First-principles data

compound; space group; case; functional; remark; result; experimental value
Ga2SeS; P-3m1; sheet, 3 layers; HSE06@PBE; doubtful; electron affinity 3.73 eV; -
hexagonal BN (boron nitride); P-6m2, #187; two-dimensional crystal, 1-layer; AM05; -; electron affinity 1.43 eV; BN (cubic, F-43m): electron affinity = -0.3 eV
Cd4Se3S; Pm-3m; neutral Se-on-S antisite, 32-atom cell; DFT (PBE); -; DOS within ~0.4 eV of EF 0.148 states/eV per atom; -
Hf2ZrS4Te2; C2/m; sheet, 2 layers; PBE+D3(BJ); -; cleavage energy 0.40 J m⁻²; -
tetragonal Fe3Co2; I4/mmm, #139; (001) surface, 7.0 Å thick; DFT (PBEsol); -; "DOS within ~0.2 eV of EF 1.295 states/eV per atom; spin polarisation near the Fermi level -73.55 %; highest spin moment of any atom 2.926 μB"; -
WMoN2; Pmm2; (110) surface, 9.1 Å film; DFT (PBEsol); -; work function 3.92 eV; -
trigonal GeSiC; P3m1, #156; -; DFT (PBEsol); -; cell volume per atom 13.8 Å³ per atom; -
cubic Cu3NF3; Pm-3m, #221; -; DFT (PBEsol); doubtful: the average over energy may be far from the value at the Fermi level itself, and can even change the other way; DOS within ~0.4 eV of EF 0.592 states/eV per atom; -
trigonal PdInSn; P3m1, #156; Va_Sn^0 defect, 27-atom supercell; WC; -; DOS within ~0.4 eV of EF 0.462 states/eV per atom; -
α-quartz silicon dioxide; P3221, #154; Ga_Si defect, substitution level 1/9; DFT (PBE); -; "lattice parameter a 5.087 angstrom; c-axis length 5.551 angstrom; mean dopant–neighbour distance over the 4 closest atoms 1.829 angstrom; change in average atomic volume 3.615 %"; -
tetragonal Li3TlTeSe2; P4/mmm, #123; -; DFT (PBEsol); -; cell volume per atom 25.9 Å³ per atom; -
monoclinic Zr2O2TeS; P21, #4; Br_S defect, substitution level 1/4; DFT (PBE); -; "calculated max. energy gap near EF 1.547 eV; calculated electronic gap between occupied and empty levels 0.000 eV"; -
TiMoCo; Ima2; Pt substituting for Co, 1 in 8; DFT-LDA; doubtful: it includes the strain energy of another functional's geometry; substitution energy E_sub -0.29 eV; -
orthorhombic Zn3CdSe2STe; Pmm2, #25; -; PET-MAD-S 1.6 (machine-learned potential); -; "G_VRH 24.88 GPa; Young's modulus E in the Hill approximation 64.94 GPa; highest phonon frequency at q = 0 for the cell used in the calculation 298.1 cm^-1; alloy formation enthalpy from the Pmm2 parent compounds Cd4Se2STe and Zn4Se2STe -0.559 meV atom⁻¹; Poisson's ratio (Voigt–Reuss–Hill average) 0.305; aggregate compressional wave velocity VP 4.106 km/s"; -
orthorhombic TiSnS4; Imma, #74; (110) surface, 5.0 Å thick; DFT (PBE); doubtful: it includes the strain energy of another functional's geometry; E_surf 0.29 J m⁻²; -
Tl3AsSe2S; Cm; -; r2SCAN meta-GGA; -; cell volume per atom 29.4 Å³ per atom; -
WS2; P63/mmc; sheet, 3 layers; PBE+D3(BJ); -; electron effective mass m* 0.56 m_e; -
rhombohedral lanthanum gallium oxide; R-3c, #167; (11-20) surface, 11.1 Å thick; DFT (PBEsol); -; electron affinity 3.50 eV; -
CoTe2 (cobalt ditelluride); -; slab cut parallel to the (010) plane, t ≈ 9 Å, outermost Te atoms replaced with S; DFT (PBE); -; DOS within ~0.2 eV of EF 0.821 states/eV per atom; -
orthorhombic MgIn; Amm2, #38; -; r2SCAN meta-GGA; -; cell volume per atom 23.6 Å³ per atom; MgIn (P4/mmm): volume = 23.03 Å³/atom (diffraction)
triclinic ordered Bi2S1.5Te1.5; P-1, #2; Va_S^0 defect (6-fold site), 30-atom simulation cell, with respect to the elemental phases; r²SCAN+D3(BJ)-ATM; doubtful: it includes the strain energy of another functional's geometry; formation enthalpy 2.21 eV; -
tetragonal ordered Mg0.75Zn0.25S; P4/mmm, #123; -; HSE06@PBE; -; calculated VBM–CBM gap 2.10 eV; -
tetragonal ordered Al0.75Ga0.25Te; I-42m, #121; -; r2SCAN meta-GGA; -; highest phonon frequency at q = 0 for the cell used in the calculation 315.7 cm^-1; -
rhombohedral ordered GaP0.5As0.5; R3m, #160; Si_As defect (site 1 of 2), substitution level 1/8; DFT (PBEsol); -; substitution energy E_sub 1.27 eV; -
hexagonal MoN (molybdenum mononitride); P63/mmc, #194; Va_Mo^0 defect (site 2 of 2), Mo-rich case, periodic cell with 32 atoms; DFT (PBEsol); -; formation enthalpy 0.41 eV; -
wurtzite zinc(II) sulfide; P63mc, #186; (10-10) surface, 6.7 Å thick; LAK; doubtful: it includes the strain energy of another functional's geometry; E_surf 0.52 J m⁻²; -
rhombohedral ordered MgS0.6Se0.4; R3m, #160; (11-20) surface, 8.2 Å thick; PBE+D3(BJ); -; electron affinity 3.11 eV; -
monoclinic ordered Si2.5Ge1.5C; C2, #5; P_Ge defect (site 1 of 2), substitution level 1/9; DFT (PBE); -; substitution energy E_sub 0.56 eV; -
rhombohedral GeBi2Te4; R-3m, #166; Va_Bi^0 defect, 28-atom simulation cell, with respect to the elemental phases; DFT-LDA; doubtful: it includes the strain energy of another functional's geometry; formation enthalpy 2.51 eV; -
monoclinic Sr2Pd2In; C2/c, #15; Ag_Pd defect, with 8.33% silver; DFT (PBE); -; DOS within ~0.4 eV of EF 0.496 states/eV per atom; -
monoclinic SnSSe; C2/m, #12; two-dimensional crystal, 1-layer; PBE0@PBE; -; electron affinity 4.67 eV; -
cubic IrS2 (iridium(IV) sulfide); Pa-3, #205; (001) surface, 8.5 Å thick; DFT (PBE); -; DOS within ~0.2 eV of EF 0.467 states/eV per atom; -